Simulation summary

In experiments on La (P63/mmc), the shear modulus is 15 GPa (298 K), the Young's modulus is 39 GPa (polycrystal, 298 K, as-cast ingot with voids and Si impurity, tensile test) and the Poisson's ratio is 0.28 (polycrystal, 295 K). At the HSE06+D3 level, dhcp La shows a modulus of elasticity in shear (isotropic) of 17.2 GPa, a polycrystalline Young's modulus E of 42.1 GPa, an isotropic Poisson's ratio of 0.224, a second-order elastic constant C11 of 51.2 GPa, a second-order elastic constant C12 of 19.8 GPa and a second-order elastic constant C13 of 7.2 GPa.